DFT results

NbWSe3Te (space group P3m1) was studied in PBE+D3(BJ), where its formation enthalpy equals -0.56 eV atom⁻¹. Within WC, trigonal ordered Cd0.25Zn0.75S (space group No. 156) is found to have a calculated energy gap of 1.35 eV. When Cd0.25Zn0.75S (alloy, P63mc) is measured, the band gap is 3.2 eV (film, optical absorption). HfV4S5Se5 (space group P3m1) (at 2 GPa) was studied in rSCAN, where its mean density of states in a window of roughly ±0.4 eV centred on E_F equals 0.472 states/eV per atom, its spin polarisation in the vicinity of the Fermi level equals 64.74 % and its maximum local spin moment equals 1.249 Bohr magnetons. Within PW91, cinnabar-type HgTe (P = 3 GPa) (remark: without LO-TO splitting) is found to have a highest optical phonon frequency at Γ of 158 cm⁻¹. In the lab, HgTe (zinc blende, F-43m) shows a highest zone-centre phonon of 116 cm⁻¹ (film, 1.5 K, resonant Raman scattering).